First-principles data

With HSE06@PBE, we obtain for the (010) surface of In4AlP3As2 [Cm] (4.2 Å film) an IP of 5.8 eV.
Calculations on the (010) surface of PdSeS [Pca21] (5.9 Å film) with PBEsol yield an IP of 5.3 eV.
Calculations on a (112̄0)-oriented surface of rhombohedral GaBP₂ [R3m, no. 160] (7.1 Å film) with LAK yield an IP of 5.7 eV.
Calculations on a (110)-oriented surface of chalcopyrite copper gallium selenide (7.9 Å film) with PBEsol yield an IP of 5.2 eV.
Calculations on a neutral H monovacancy (site 2 of 2) in a sheet of CaH₄CdO₄ (20-atom cell) with HSE06@PBE (remark: doubtful) yield an IP of 5.7 eV.
With PBEsol, we obtain for a (112̄0)-oriented surface of rhombohedral ScGaO₃ (scandium gallium oxide) [R3c, no. 161] (5.2 Å film) an IP of 6.6 eV.
With HSE06, we obtain for a (112̄0)-oriented surface of delafossite CuLaO₂ [R3̄m, no. 166] (5.7 Å film) an IP of 4.3 eV.
In experiments on CdSe (P63mc), the ionisation energy is 6.62 eV (photoemission). With r2SCAN, we obtain for a (101̄0)-oriented surface of cadmoselite (cadmium selenide) (14.9 Å film) an IP of 5.9 eV.
With rev-vdW-DF2, we obtain for a sheet of Hf3ZrS5Se3 [Pm] (1 layer) an IP of 6.1 eV.
With r2SCAN, we obtain for a (010)-oriented surface of monoclinic Cd₅HgS₆ (cadmium mercury sulfide) [Cm, no. 8] (12.6 Å film) an IP of 6.1 eV.
Calculations on the (010) surface of Cd3ZnSe2Te2 [Cm] (11.1 Å film) with PBE yield an IP of 5.4 eV.
As measured, GaS (P63/mmc) has an ionisation energy of 6.5 eV (ultraviolet photoemission in ultrahigh vacuum). With PBE, we obtain for a sheet of β-GaS [P63/mmc] (3 layers) an IP of 5.8 eV.